formula & space group & case & experimental value & method & remark & result \\
\hline
WTeSe & - & isolated sheet, keeping the WTeS lattice & - & GLLB-SC & - & calculated E$_{gap}$ 1.8 eV \\
W$_{3}$SnS$_{5}$Se$_{3}$ & P3m1 & uniaxially strained by -3% along [11-20] & - & PBE+D3(BJ) & - & volume per atom 19 Å^3/atom \\
delta-titanium hydride & Fm-3m & uniaxially strained by -1.2% along [111] & unstrained TiH2 (Fm-3m): volume 7.25 Å³/atom (diffraction) & SCAN & - & volume per atom 7 Å^3/atom \\
wurtzite aluminum arsenide & P6$_{3}$mc & - & AlAs (zinc blende, F-43m): highest zone-centre phonon 363 cm⁻¹ (Raman) & CHGNet 0.3.0 (machine-learned potential) & without LO-TO splitting & top zone-centre optical mode 202 cm-1 \\
SmSbTe & P4/nmm & - & - & SCAN & - & average DOS within approximately ±0.2 eV of the Fermi level 1.165 states/eV per atom; spin polarization around the Fermi energy 56.17 %; maximum site-projected spin moment 5.267 μ_B \\
ZrSnS$_{2}$Se$_{2}$ & - & isolated sheet & - & r²SCAN & doubtful & ionization potential 6.4 eV \\
RuNiAl$_{2}$ & P4/mmm & uniaxially strained by +1.2% along [001] & - & GGA-PBEsol & - & volume per atom 13 Å^3/atom \\
Mo2SSe3 & - & sheet, -1.5% biaxial strain in its plane & - & GGA-PBE & doubtful & conduction-band effective mass 0.65 m₀ \\
buetschliite (K$_{2}$CaC$_{2}$O$_{6}$) & - & -3% (0001) biaxial strain & unstrained K2CaC2O6 (R-3m): volume 13.83 Å³/atom (diffraction) & MACE-MPA-0 (machine-learned potential) & - & volume per atom 14 Å^3/atom \\
TaMo$_{5}$N$_{6}$ & C2/m & uniaxially strained by -1.2% along [010] & - & GGA-PBEsol & - & unit-cell parameter a 12.41 Å; unit-cell edge length b 2.811 Å; unit-cell edge length c 7.540 Å; density 10.43 g/cm³; ⟨d$_{NN}$⟩ 2.153 Å; minimum distance from N to its nearest neighbors 2.141 Å \\
Pb$_{4}$Sn$_{2}$Nb$_{2}$O$_{13}$ & Imm2 & - & - & MACE-MPA-0 (machine-learned potential) & - & ΔE$_{f}$ -2.0 eV per atom \\
KInSn$_{2}$O$_{6}$ & P4/mmm & - & - & GGA-PBEsol & - & ΔE$_{f}$ -1.5 eV per atom \\